First-principles data

## orthorhombic distrontium silicide in Pnma
PBE results
longest distance from Si to its first shell of neighbours: 3.839 Å

## silicon carbide in F-43m, on the lattice of GeC
MACE-MPA-0 (machine-learned potential) results
longitudinal speed of sound in a polycrystal: 10.05 km/s
transverse speed of sound in a polycrystal: 6.941 km/s
elastic Debye temperature: 972.3 K
experiment: unstrained SiC (3C, F-43m): Debye temperature 1200 K (300 K); unstrained SiC (cubic, F-43m): longitudinal speed of sound 11.2 km/s; unstrained SiC (phase not stated): transverse speed of sound 7750 m/s, or 7.75 km/s (ceramic, ultrasonic pulse-echo)

## ZnSnO2 in P4mm
LDA results
hole mass (harmonic mean over directions): 1.526 m_e

## GaInSSe, 2D sheet, +1.5% biaxial strain in its plane
LDA results
energy relative to the unstrained cell: 3.221 meV/atom
mean in-plane stress, positive in tension: 1.273 N/m

## Hf2Zr3C5 in R-3m
MACE-MPA-0 (machine-learned potential) results
lowest optical phonon at the zone centre (negative if imaginary): 88.24 cm⁻¹

## ScGaN2 in P-4m2
PBEsol results
lattice constant a: 3.309 Å
lattice constant c: 4.671 Å
density: 4.633 g/cm³
mean distance to the nearest neighbour: 2.005 Å

## Nb3HfSi3Ge in Pm, -0.5% uniaxial strain along [010]
WC results
density of states within about 0.2 eV of the Fermi level: 0.574 states/eV per atom

## Ti3SrBa2O9 in Cmmm, +2% biaxial strain in the (001) plane
PBEsol results
lattice constant a: 5.697 Å
lattice constant b: 17.07 Å
lattice constant c: 3.897 Å
density: 5.694 g/cm³
mean distance to the nearest neighbour: 2.142 Å
shortest distance from Ba to its first shell of neighbours: 2.799 Å

## CdS in P-6m2
PBE results
density of states within about 0.4 eV of the Fermi level: 0.188 states/eV per atom

## body-centered cubic magnesium
PBE results
density of states within about 0.2 eV of the Fermi level: 0.430 states/eV per atom
mean Fermi velocity: 11.33 10⁵ m/s
elastic constant C11: 33.60 GPa
elastic constant C12: 36.60 GPa
elastic constant C44: 30.20 GPa

## Al2GaScO6 in R3, +3% biaxial strain in the (0001) plane
PBE results
calculated band gap: 3.5 eV

## rock-salt LiCl in Fm-3m
GW (G0W0 from LDA) results
calculated smallest direct gap: 9.193 eV
experiment: band gap 9.4 eV

## lutetium in P6_3/mmc
PBE results
volume: 29 Å³/atom
experiment: volume 29.69 Å³/atom (diffraction)

## lutetium niobate in P-4m2
TPSS results
remark: doubtful
mean electron mass: 0.59 m_e

## Co4HfZrSi4 in C2/m
PBE results
remark: doubtful: it includes the strain energy of another functional's geometry
energy of formation: -0.8 eV/atom

## GaPr3C in Pm-3m
PBE+U results
volume: 26 Å³/atom

## stishovite (silica) in P4_2/mnm, +3.6% shear strain between [001] and [100]
non-SCC DFTB (tight binding) results
energy relative to the unstrained cell: 8.519 meV/atom
shear stress: 10.12 GPa

## As2Sb2SeSTe4 in Imm2
PBEsol results
energy of formation: 0.1 eV/atom

## PdCo in R-3m
r2SCAN results
remark: doubtful: it includes the strain energy of another functional's geometry
energy relative to the P-6m2 structure: 7.56 meV/atom

## GaAl2N3 in P63mc
PBE results
mean electron mass: 0.28 m_e

## nickel niobate in P-1, on the lattice of NiV2O6
r2SCAN results
net moment: 0.2 μB/atom

## As2Sb2SeTe5, 2D sheet
PBEsol results
remark: doubtful
ionization energy: 4.8 eV

## Si2GeO6 in C222, +1.6% biaxial strain in the (001) plane
PBEsol results
lattice constant a: 5.225 Å
lattice constant b: 9.192 Å
lattice constant c: 5.554 Å
density: 2.799 g/cm³
mean distance to the nearest neighbour: 1.634 Å
shortest distance from Ge to its first shell of neighbours: 1.735 Å

## Ge4SSe3 in Pm
GLLB-SC results
mean electron mass: 0.27 m_e